First-principles data

- MgAl2(AsO4)2(OH)2·8H2O (P-1, triclinic): r2SCAN meta-GGA band-gap shift per unit pressure 84.2 meV/GPa, computed dE_g/d ln V -4.63 eV, computed V(∂Eg^dir/∂V) -4.85 eV, inverse volume compressibility 54.9 GPa
- Y2Cu2O5 (Pna21): r2SCAN meta-GGA band-gap shift per unit pressure 4.7 meV/GPa, computed dE_g/d ln V -0.60 eV, computed V(∂Eg^dir/∂V) -0.50 eV, slope of ln(magnetic moment) vs. ln(volume) 0.08, inverse volume compressibility 129 GPa
- murdochite-type MnNi6O8: r2SCAN+U band-gap shift per unit pressure -6.3 meV/GPa, computed dE_g/d ln V 1.17 eV, computed V(∂Eg^dir/∂V) 1.86 eV, slope of ln(magnetic moment) vs. ln(volume) 0.16, inverse volume compressibility 185 GPa
- SrTcO3 (Pm-3m): r2SCAN meta-GGA band-gap shift per unit pressure -9.5 meV/GPa, computed dE_g/d ln V 1.81 eV, computed V(∂Eg^dir/∂V) -2.96 eV, slope of ln(magnetic moment) vs. ln(volume) 0.57, inverse volume compressibility 191 GPa
- B-Gd2O3: r2SCAN meta-GGA band-gap shift per unit pressure 12.3 meV/GPa, computed dE_g/d ln V -1.75 eV, computed V(∂Eg^dir/∂V) -1.81 eV, slope of ln(magnetic moment) vs. ln(volume) 0.02, inverse volume compressibility 142 GPa; vs experiment: bulk modulus = 114 GPa (powder, sonic resonance)
- BaH4I2O10·2H2O (C2/c, monoclinic): r2SCAN meta-GGA band-gap shift per unit pressure 44.1 meV/GPa, computed dE_g/d ln V -1.90 eV, computed V(∂Eg^dir/∂V) -1.94 eV, inverse volume compressibility 42.9 GPa
- CrSmS3 (Pnma, orthorhombic): r2SCAN meta-GGA (remark: 4f levels left out; 4f moments left out) band-gap shift per unit pressure -5.8 meV/GPa, computed dE_g/d ln V 0.55 eV, computed V(∂Eg^dir/∂V) 0.55 eV, slope of ln(magnetic moment) vs. ln(volume) 0.31, inverse volume compressibility 94.7 GPa
- C14H7NaO8 (P-1, triclinic): r2SCAN+rVV10 band-gap shift per unit pressure -13.8 meV/GPa, computed dE_g/d ln V 0.24 eV, computed V(∂Eg^dir/∂V) -0.22 eV, inverse volume compressibility 17.6 GPa
- AlV2Nb (Fm-3m, cubic): r2SCAN meta-GGA band-gap shift per unit pressure -6.1 meV/GPa, computed dE_g/d ln V 0.88 eV, computed V(∂Eg^dir/∂V) 0.88 eV, slope of ln(magnetic moment) vs. ln(volume) 1.05, inverse volume compressibility 144 GPa
- C2H4O6P2Sn2 (P21/c): r2SCAN+rVV10 band-gap shift per unit pressure -44.8 meV/GPa, computed dE_g/d ln V 0.94 eV, computed V(∂Eg^dir/∂V) 1.22 eV, inverse volume compressibility 21.0 GPa
- BiZnLaO (P4/nmm, tetragonal): r2SCAN meta-GGA band-gap shift per unit pressure -1.2 meV/GPa, computed dE_g/d ln V 0.07 eV, computed V(∂Eg^dir/∂V) 0.07 eV, inverse volume compressibility 59.0 GPa
- cubic Na3SbSe4 (I-43m): r2SCAN+rVV10 band-gap shift per unit pressure -59.5 meV/GPa, computed dE_g/d ln V 1.44 eV, computed V(∂Eg^dir/∂V) 1.44 eV, inverse volume compressibility 24.2 GPa
- VCu3Te2Se2 (Cmm2, orthorhombic): r2SCAN meta-GGA band-gap shift per unit pressure -7.8 meV/GPa, computed dE_g/d ln V 0.29 eV, computed V(∂Eg^dir/∂V) -0.21 eV, inverse volume compressibility 36.9 GPa
- Cs2PtI6O18 (R-3, rhombohedral): r2SCAN meta-GGA band-gap shift per unit pressure 26.2 meV/GPa, computed dE_g/d ln V -0.68 eV, computed V(∂Eg^dir/∂V) -0.70 eV, inverse volume compressibility 26.0 GPa
- ZnYAsO (P4/nmm, tetragonal): r2SCAN meta-GGA band-gap shift per unit pressure 7.4 meV/GPa, computed dE_g/d ln V -0.60 eV, computed V(∂Eg^dir/∂V) -0.49 eV, inverse volume compressibility 81.1 GPa
- Al3Sr3Ge2SbO14 (P321, trigonal): r2SCAN meta-GGA band-gap shift per unit pressure 48.3 meV/GPa, computed dE_g/d ln V -5.24 eV, computed V(∂Eg^dir/∂V) -5.25 eV, inverse volume compressibility 108 GPa
- Ag2BaSiSe3S (P1, triclinic): r2SCAN+rVV10 band-gap shift per unit pressure -44.0 meV/GPa, computed dE_g/d ln V 1.79 eV, computed V(∂Eg^dir/∂V) 1.84 eV, inverse volume compressibility 40.7 GPa
- TiGdO3Cl (C2/m, monoclinic): r2SCAN meta-GGA band-gap shift per unit pressure 14.8 meV/GPa, computed dE_g/d ln V -1.40 eV, computed V(∂Eg^dir/∂V) -1.44 eV, slope of ln(magnetic moment) vs. ln(volume) 0.01, inverse volume compressibility 94.7 GPa
- TiPb2O4 (Pnma, orthorhombic): r2SCAN meta-GGA band-gap shift per unit pressure -19.0 meV/GPa, computed dE_g/d ln V 1.28 eV, computed V(∂Eg^dir/∂V) 2.45 eV, inverse volume compressibility 67.5 GPa
- VSrF6 (P-1, triclinic): r2SCAN+U band-gap shift per unit pressure -11.9 meV/GPa, computed dE_g/d ln V 0.59 eV, computed V(∂Eg^dir/∂V) 0.54 eV, slope of ln(magnetic moment) vs. ln(volume) 0.03, inverse volume compressibility 49.5 GPa
- C8H12NNaO10 (P-1, triclinic): r2SCAN+rVV10 band-gap shift per unit pressure -29.4 meV/GPa, computed dE_g/d ln V 0.60 eV, computed V(∂Eg^dir/∂V) -0.02 eV, inverse volume compressibility 20.5 GPa
- GaAgSiO4 (I-4, tetragonal): r2SCAN meta-GGA band-gap shift per unit pressure -11.7 meV/GPa, computed dE_g/d ln V 1.02 eV, computed V(∂Eg^dir/∂V) 0.06 eV, inverse volume compressibility 87.1 GPa
- RuTiBiO6 (P312, trigonal): r2SCAN meta-GGA band-gap shift per unit pressure -38.2 meV/GPa, computed dE_g/d ln V 5.48 eV, computed V(∂Eg^dir/∂V) 5.48 eV, slope of ln(magnetic moment) vs. ln(volume) 0.28, inverse volume compressibility 143 GPa
- AgBa4Sb3O12 (Im-3m, cubic): r2SCAN meta-GGA band-gap shift per unit pressure -4.7 meV/GPa, computed dE_g/d ln V 0.60 eV, inverse volume compressibility 129 GPa